First-principles data

CuAu-ordered GaAlAs2 (P-4m2)
functional: HSE06@PBE
calculated E_g: 1.77 eV

tantalum diselenide, 2D form
functional: SCAN
calculated E_g: 0.00 eV

HfGeZr2O8 (P1), m/n superlattice, m = 2, n = 2
functional: HSE06 hybrid DFT
calculated E_g: 5.24 eV

rutile titania (P42/mnm)
functional: HSE06 hybrid DFT
calculated E_g: 3.25 eV
measured: band gap 3.02 eV (rutile, indirect)

WSSe, 2D form, parallel bilayer, S-on-W stacking
functional: DFT (PBE)
calculated E_g: 1.06 eV

ZnCdHg4S2Te4 (P3m1), m/n superlattice, m = 1, n = 1
functional: HSE06 hybrid DFT
calculated E_g: 0.00 eV

molybdenum disulphide, 2D form
functional: LDA (VWN)+SOC
calculated E_g: 1.70 eV

Zn4S2TeSe (P-4m2), m/n superlattice, m = 1, n = 1
functional: PBE+D3(BJ)
calculated E_g: 0.99 eV

Zr2SSe3 (P-3m1)
functional: r2SCAN meta-GGA
remark: doubtful: so small a gap may close between the k-points
calculated E_g: 0.03 eV

TaWS4 (P-6m2)
functional: PBE+D3(BJ)
calculated E_g: 0.00 eV

ferroelectric LiTaO3 (R3c)
functional: DFT (PBEsol)
calculated E_g: 3.70 eV
measured: band gap 4.7 eV

InBN2 (P3m1)
functional: GW (G0W0 from PBE)
calculated E_g: 1.59 eV

anatase hafnia
functional: r2SCAN meta-GGA
calculated E_g: 4.60 eV
measured: HfO2 (amorphous): band gap 5.7 eV (electron energy loss spectroscopy)

Y2CF (R-3m)
functional: optB88-vdW
calculated E_g: 0.00 eV

BiSbSeTe2, 2D form, parallel bilayer, Te-on-Se stacking
functional: PBEsol+D3
calculated E_g: 0.43 eV

LaScTaNbO8 (I-4), m/n superlattice, m = 1, n = 1
functional: PBE0
calculated E_g: 5.99 eV

AlGaPAs (P-4m2), 4 + 4 superlattice
functional: DFT (PBE)
calculated E_g: 1.13 eV

In2PAs (P-4m2)
functional: r2SCAN+D3(BJ)
calculated E_g: 0.51 eV

cubic silver tantalate
functional: HSE06@PBE
calculated E_g: 3.36 eV

platinum(IV) oxide, 2D form, untwisted bilayer, O over a subsurface O site of the other layer
functional: HSE06@PBE
calculated E_g: 3.00 eV

cubic barium tin oxide (Pm-3m)
functional: r2SCAN meta-GGA
calculated E_g: 1.66 eV
measured: band gap 3.0 eV (cubic perovskite, indirect, approximate)

Na4SiGeO6 (Cm), m/n superlattice, m = 1, n = 1
functional: DFT-LDA
calculated E_g: 3.43 eV

tin ditelluride, 2D form, bilayer, one layer rotated by 180°, Te directly above Te
functional: r2SCAN+D3(BJ)
calculated E_g: 0.00 eV

chalcopyrite zinc germanium arsenide
functional: HSE06@PBE
calculated E_g: 0.93 eV
measured: band gap 1.15 eV